{"compound": "LaSiO", "space_group": "C2/m", "method": "r2SCAN", "formation energy [eV per atom]": -2.29}
{"compound": "cubic RbCdCl₃", "space_group": "No. 221", "method": "MS1", "formation energy [eV per atom]": -1.53, "observed": "RbCdCl3 (Pnma): formation enthalpy = -856.3 kJ/mol (by solution calorimetry)"}